Computed values

Calculations on chalcopyrite CuGaSe2 ((001) plane strained biaxially by +2%) with PBE yield an average volume per atom of 23.2 Å3/atom. Measurements on unstrained CuGaSe2 (I-42d) find a volume of 21.76 Å³/atom (293 K, diffraction).
Calculations on tetragonal Ba2O6SnZr (space group P4/mmm) ((100) plane strained biaxially by -1.5%) with rigid-ion Morse (force field) yield an E_strained − E_unstrained of 7.745 meV/atom and an average of the two in-plane principal stresses (tension taken as positive) of -5.938 GPa.
Calculations on orthorhombic AlCoMoTi (space group Pmmm) ((010) plane strained biaxially by +1.5%) with PET-OMat-S (machine-learned potential) yield a minimum optical phonon frequency ω_min at the Γ point (imaginary modes negative) of 106.0 cm^-1.
Calculations on monoclinic Cl2Mn (space group C2/m) ((001) plane strained biaxially by +1.2%) with LDA yield an average volume per atom of 20.6 Å3/atom.
With LAK, we obtain for rhombohedral Mn2O6TiZr (space group R3) ((0001) plane strained biaxially by -1.5%) (remark: doubtful: it includes the strain energy of another functional's geometry) an E_strained − E_unstrained of 27.29 meV/atom.
Calculations on half-Heusler BiLuPt with MACE-MPA-0 (machine-learned potential) yield an average volume per atom of 24.4 Å3/atom.
With PBEsol+D3(BJ), we obtain for orthorhombic BaCl2 (space group Pnma) a computed band gap of 4.76 eV.
Calculations on trigonal MoS3SeTa (space group P3m1) with PBE+D3(BJ) yield a ΔHf of -1.00 eV/atom.
Calculations on YCl3 (space group P63/m) (-0.8% uniaxial strain along [0001]) with r2SCAN (remark: doubtful) yield a harmonic mean of the directional hole effective masses of 1.257 m₀.
Calculations on a sheet of MoZrTaSe6 with PBE yield an average distance from each atom to its closest neighbor of 2.607 Å, a distance between the outermost atomic planes of 3.305 Å, a lattice parameter along the a axis of 6.122 Å and a mean distance between the molybdenum site and the 6 closest atoms of 2.598 Å.
With LAK, we obtain for trigonal CrMo7N8 (space group P3m1) a density of electronic states g(E) within roughly 0.4 eV on either side of the Fermi level of 0.397 states/eV per atom.
Calculations on BC8 Ge ((111) plane strained biaxially by -1%) with PBEsol yield a lattice parameter along the a axis of 6.920 Å, a mass per unit volume of 5.825 g/cm^3, an average distance from each atom to its closest neighbor of 2.456 Å, a shortest Ge nearest-neighbour distance of 2.455 Å, a maximum distance from Ge to its first-shell neighbors of 2.492 Å and a (111) out-of-plane strain of 0.702 %. As measured, Ge (BC8, Ia-3) has a = 6.932 Å (298 K, metastable, recovered from high pressure, powder X-ray diffraction). As measured, Ge (δ, cubic, Ia-3) has a density of 5846 kg/m³ (metastable, decompressed from high pressure).
Calculations on monoclinic Ge2S5SiSn (space group Cm) with PBE yield a mass per unit volume of 3.718 g/cm^3, an average distance from each atom to its closest neighbor of 2.356 Å, a lattice parameter along the a axis of 11.82 Å, a length of lattice vector b of 5.388 Å, a c-axis lattice parameter of 8.608 Å and a conventional unit cell angle β of 132.5 degrees.
With PBE, we obtain for tetragonal Al2LaO6Sc (space group P4/mmm) an average volume per atom of 10.4 Å3/atom.
Calculations on tetragonal Cs2I3Rb (space group I4/mmm) with SevenNet-l3i5 (machine-learned potential) yield an average volume per atom of 57.9 Å3/atom.
Calculations on a 2D sheet of Hf2S8SnTi with PBE yield a valence band maximum below the vacuum level of 6.27 eV.
With PBEsol, we obtain for a 2D sheet of GaSbTe3 a WF of 5.06 eV.
With PBE, we obtain for orthorhombic In2N5Sc2Y (space group Immm) a maximum distance from N to its first-shell neighbors of 2.408 Å.
With PBE, we obtain for Sn7C (space group P-43m) (-4.5% biaxial strain in the (001) plane, other dimensions held) a computed band gap of 0.00 eV.
With PBEsol, we obtain for Ga2Se3 (space group P6122) (at 4.5 GPa) a lattice parameter along the a axis of 6.503 Å, a c-axis lattice parameter of 18.15 Å, a mass per unit volume of 5.641 g/cm^3, an average distance from each atom to its closest neighbor of 2.360 Å, a shortest Se nearest-neighbour distance of 2.337 Å and a maximum distance from Se to its first-shell neighbors of 2.467 Å.
With LDA, we obtain for Ag6TeSe5 (space group P3m1) (-1.5% uniaxial strain along [0001]) a density of electronic states g(E) within roughly 0.4 eV on either side of the Fermi level of 0.342 states/eV per atom.
Calculations on orthorhombic Al6NbTa (space group Cmmm) with MACE-MPA-0 (machine-learned potential) yield a bulk modulus of 161 GPa.
Calculations on tetragonal MoO6W (space group P4cc) ((001) plane strained biaxially by -0.8%) with PBEsol yield a minimum optical phonon frequency ω_min at the Γ point (imaginary modes negative) of -160.3 cm^-1.
With PBEsol, we obtain for tetragonal Fe2MgO4 (space group I41/amd) (uniaxial strain ∥ [100]: -0.8%) a magnetic moment of 0.00 μB/atom. Measurements on unstrained Fe2MgO4 (spinel, Fd-3m) find a saturation moment per atom of 0.157 μB (extrapolated to 0 K).
Calculations on orthorhombic Cl2In5PS4 (space group Amm2) with PBE (remark: doubtful) yield a CBM effective mass of 0.81 m₀.
With LDA, we obtain for cubic BNi3Zn (space group Pm-3m) a ΔHf of -0.16 eV/atom.
Calculations on rhombohedral IPZn2 (space group R3m) (at 1.5 GPa) with PBEsol yield a lattice parameter along the a axis of 3.999 Å, a c-axis lattice parameter of 20.81 Å, a mass per unit volume of 4.990 g/cm^3, an average distance from each atom to its closest neighbor of 2.378 Å, a shortest Zn nearest-neighbour distance of 2.237 Å and a maximum distance from Zn to its first-shell neighbors of 2.311 Å.
With PET-OMAD-S (machine-learned potential), we obtain for tetragonal PbSe5Sn4 (space group I4/mmm) a ΔHf of -0.46 eV/atom.
Calculations on TaSiC2 (space group P3m1) with PBE (remark: doubtful: it includes the strain energy of another functional's geometry) yield a ΔHf of 0.01 eV/atom.
Calculations on paraelectric ISSb (space group Pnma) (uniaxial strain ∥ [010]: -1.2%) with rev-vdW-DF2 yield a CBM effective mass of 0.33 m₀.
Calculations on Ba2ZrTiO6 (space group Amm2) (+2% biaxial strain in the (100) plane) with PBE (remark: without LO-TO splitting) yield a highest Γ-point phonon frequency of 701 cm^-1.
Calculations on tetragonal Cu4KSe3 (space group P4/mmm) (uniaxial strain ∥ [100]: -1.2%) with r2SCAN yield a density of electronic states g(E) within roughly 0.2 eV on either side of the Fermi level of 0.409 states/eV per atom, an E_strained − E_unstrained of 0.629 meV/atom and a uniaxial stress σ (positive in tension) of -0.762 GPa.